HfFeGa2 (Cmcm) was studied in DFT-r2SCAN, where its density equals 10.02 g/cm³, its mean nearest-neighbor separation equals 2.497 Å, its cell parameter a equals 4.214 Å, its b equals 9.655 Å, its unit cell dimension c equals 6.089 Å and its mean distance d_avg of the 9 nearest atoms from the Fe site equals 2.636 Å.
Ni8SbP2 (C2/m) was studied in DFT-r2SCAN, where its density equals 8.353 g/cm³, its mean nearest-neighbor separation equals 2.213 Å, its cell parameter a equals 6.696 Å, its b equals 9.933 Å, its unit cell dimension c equals 4.071 Å and its conventional-cell β equals 106.4 degrees.
Ba₃Si₂Ge₂ (Immm) was studied in DFT-PBEsol, where its density equals 5.168 g/cm³, its mean nearest-neighbor separation equals 2.847 Å, its cell parameter a equals 4.134 Å, its b equals 4.985 Å, its unit cell dimension c equals 19.13 Å and its mean distance d_avg of the 3 nearest atoms from the Si site equals 2.447 Å.
anti-ReO3 Cu₃N (-0.8% equibiaxial strain in (110)) was studied in DFT-r2SCAN, where its density equals 6.303 g/cm³, its mean nearest-neighbor separation equals 1.886 Å, its shortest Cu–X distance (X in the first shell) equals 1.878 Å, its largest Cu–ligand distance in the first coordination shell equals 1.894 Å and its strain along the (110) plane normal equals 0.898 %. When unstrained Cu3N (Pm-3m) is measured, the density is 5.84 g/cm³ (298 K).
LaLuN2 (P4/mmm) was studied in DFT-r2SCAN, where its density equals 8.769 g/cm³, its mean nearest-neighbor separation equals 2.528 Å, its cell parameter a equals 3.579 Å, its unit cell dimension c equals 5.055 Å and its mean distance d_avg of the 6 nearest atoms from the N site equals 2.530 Å.
Fe5Al (C2/m) (no spin) was studied in DFT-PBEsol, where its density equals 7.999 g/cm³ and its mean nearest-neighbor separation equals 2.390 Å.
TaSi3C4 (R3m) was studied in DFT-r2SCAN, where its density equals 5.746 g/cm³, its mean nearest-neighbor separation equals 1.920 Å, its cell parameter a equals 3.143 Å, its unit cell dimension c equals 31.73 Å and its mean distance d_avg of the 4 nearest atoms from the Ta site equals 2.069 Å.
Xe (P6₃/mmc) was studied in HSE06+D3, where its density equals 3.029 g/cm³, its mean nearest-neighbor separation equals 4.666 Å, its cell parameter a equals 4.672 Å, its unit cell dimension c equals 7.614 Å and its closest interatomic contact involving xenon equals 4.666 Å. Measurements on Xe (P63/mmc) find a = 4.34 Å (film, 26 K). Measurements on Xe (fcc, Fm-3m) find a density of 3.77 g/cm³.
Ga2CS (I-42d) was studied in DFT-r2SCAN, where its density equals 4.820 g/cm³ and its cell parameter a equals 5.074 Å.
Within DFT-r2SCAN, BAl₄N₂P₃ (I-4m2) is found to have a density of 2.810 g/cm³, a mean nearest-neighbor separation of 2.013 Å, a cell parameter a of 3.411 Å and a mean distance d_avg of the 4 nearest atoms from the B site of 2.023 Å.
Li₅AgSe₄ (C2/m) was studied in DFT-r2SCAN, where its density equals 3.432 g/cm³, its mean nearest-neighbor separation equals 2.529 Å, its cell parameter a equals 6.025 Å, its b equals 12.44 Å, its unit cell dimension c equals 6.057 Å and its conventional-cell β equals 102.3 degrees.
Mn₃NbZn₈ (P3m1) was studied in DFT-r2SCAN, where its density equals 7.406 g/cm³, its mean nearest-neighbor separation equals 2.586 Å, its cell parameter a equals 4.985 Å, its unit cell dimension c equals 8.134 Å and its mean distance d_avg of the 16 nearest atoms from the Mn site equals 2.957 Å.
Within DFT-r2SCAN, In₂Ga₂Sb₃As (R3m) is found to have a density of 5.506 g/cm³, a mean nearest-neighbor separation of 2.665 Å, a cell parameter a of 4.413 Å, a unit cell dimension c of 43.42 Å and a mean distance d_avg of the 4 nearest atoms from the Sb site of 2.734 Å.
Within DFT-PBEsol, TiCr2TaC2 (P63/mmc) is found to have a density of 8.916 g/cm³, a mean nearest-neighbor separation of 2.118 Å, a cell parameter a of 2.883 Å, a unit cell dimension c of 18.46 Å and a mean distance d_avg of the 12 nearest atoms from the Ta site of 2.862 Å.
Within DFT-r2SCAN, La2Ru2PbSi (P4mm) is found to have a density of 8.318 g/cm³, a mean nearest-neighbor separation of 2.727 Å, a cell parameter a of 4.454 Å, a unit cell dimension c of 7.196 Å and a mean distance d_avg of the 4 nearest atoms from the Pb site of 2.763 Å.
Within DFT-PBEsol, NpCo₂Ge₂ (I4/mmm) is found to have a density of 10.93 g/cm³, a mean nearest-neighbor separation of 2.450 Å, a cell parameter a of 3.891 Å, a unit cell dimension c of 10.04 Å and a mean distance d_avg of the 4 nearest atoms from the Co site of 2.305 Å. As measured, NpCo2Ge2 (I4/mmm) has c = 9.556 Å (ThCr2Si2 type).
Within DFT-PBEsol, HgBe3S3Te (P3m1) is found to have a density of 5.016 g/cm³, a mean nearest-neighbor separation of 2.195 Å, a cell parameter a of 3.715 Å, a unit cell dimension c of 12.50 Å and a mean distance d_avg of the 4 nearest atoms from the Be site of 2.249 Å.
Within DFT-PBEsol, La₆InSe₈ (Fm-3m) is found to have a density of 6.062 g/cm³, a mean nearest-neighbor separation of 3.002 Å, a cell parameter a of 12.01 Å and a mean distance d_avg of the 6 nearest atoms from the In site of 3.009 Å.
Within DFT-r2SCAN, Cr3Si-type Mo₃Si (-1.5% uniaxial strain parallel to [001]) is found to have a density of 9.046 g/cm³, a mean nearest-neighbor separation of 2.503 Å, a shortest Mo–X distance (X in the first shell) of 2.408 Å, a largest Mo–ligand distance in the first coordination shell of 2.995 Å and a ⟨ε⊥⟩ of 0.351 %. Measurements on unstrained Mo3Si (A15, Pm-3n) find a density of 8.97 g/cm³ (from lattice constants, X-ray).
NbV₂Pb₆ (C222) was studied in DFT-r2SCAN, where its density equals 11.01 g/cm³, its mean nearest-neighbor separation equals 3.023 Å, its cell parameter a equals 5.679 Å, its b equals 9.802 Å, its unit cell dimension c equals 7.792 Å and its Pb-site bond distance averaged over the first neighbor shell equals 3.334 Å.
Ir₃Co₂ (Cmmm) was studied in DFT-PBEsol, where its density equals 18.18 g/cm³, its mean nearest-neighbor separation equals 2.451 Å, its cell parameter a equals 3.895 Å, its b equals 12.34 Å, its unit cell dimension c equals 2.640 Å and its Ir-site bond distance averaged over the first neighbor shell equals 2.669 Å.
Within DFT-HSE06, ordered Cd₀.₇₅Hg₀.₂₅S (Amm2) is found to have a density of 5.383 g/cm³, a mean nearest-neighbor separation of 2.553 Å, a cell parameter a of 4.176 Å, a b of 8.343 Å, a unit cell dimension c of 11.79 Å and a mean distance d_avg of the 4 nearest atoms from the S site of 2.555 Å.
Within DFT-r2SCAN, MnNbGaC (P-6m2) is found to have a density of 7.186 g/cm³, a mean nearest-neighbor separation of 2.260 Å, a cell parameter a of 3.077 Å, a unit cell dimension c of 12.94 Å and a mean distance d_avg of the 3 nearest atoms from the Mn site of 2.070 Å.
Within DFT-PBEsol, FeCoB₂ (P2₁/m) (P21/m atomic arrangement with 60% mixed pairs) is found to have a density of 7.439 g/cm³ and a mean nearest-neighbor separation of 1.966 Å.